At the PBE+D3(BJ) level, a two-dimensional crystal of ZrSnS2Se2 (Pm) (2 layers) shows a cleavage energy of 0.37 J/m².
At the PBEsol level, the (100) surface of Mo2Re (Fmmm) (4.7 Å film) shows a mean distance to the nearest neighbour of 2.544 Å, a distance between the film's outermost nuclei of 2.930 Å and a shortest distance between two atoms of 2.490 Å.
At the r2SCAN+D4 level, AgSe3 (Im-3m) shows a volume of 20.9 Å³ per atom.
At the r2SCAN level, the (0001) surface plane of hcp Ni (P63/mmc) (10.0 Å film) shows a density of states within about 0.2 eV of the Fermi level of 1.554 states/eV per atom, a spin polarisation near the Fermi level of -81.63 % and a largest spin moment on one atom of 0.763 μB.
According to LDA, substitutional Na on the Li site in layered α-LiAlO2 (1 in 16) has a substitution energy of 1.24 eV.
According to WC, ordered Al0.25In0.75P (P-43m) has a hole mass (harmonic mean over directions) of 0.213 m_e and an energy of mixing from AlP and InP in the F-43m structure of 7.961 meV/atom.
At the r2SCAN level, a neutral Se-site vacancy in B1 PbSe (32-atom cell) (remark: doubtful: the moment doesn't fit the electron count, so bands are partly filled on this k-mesh) shows a net spin moment of the cell of 0.729 μB and a largest spin moment on one atom of 0.030 μB.
According to r2SCAN, the (010) surface of Pt2AgCu4Al3 (Cm) (4.2 Å film) (remark: doubtful: it includes the strain energy of another functional's geometry) has a surface energy of 1.36 J/m².
At the PBEsol level, the (010) surface plane of ordered Hf0.5Zr0.5C (Pmmn) (9.3 Å film) shows a mean distance to the nearest neighbour of 2.269 Å, a distance between the film's outermost nuclei of 6.968 Å and a shortest distance between two atoms of 2.218 Å.
At the PBE level, S substituting for N (site 2 of 2) in delta-MoN (P63mc) (1 in 16) shows a lattice constant a of 5.797 Å, a lattice constant c of 5.727 Å, a mean distance from the doped site to its 6 nearest neighbours of 2.371 Å and a change in volume per atom of 2.750 %.
At the r2SCAN level, Si (Ia-3) shows a volume of 18.3 Å³ per atom. In the lab, it shows a volume of 18.26 Å³/atom (diffraction).
According to revTPSS, substitutional Mg on the In site (site 4 of 4) in In2AlSb3 (P3m1) (1 in 12) (remark: doubtful: it includes the strain energy of another functional's geometry) has a substitution energy of -0.21 eV.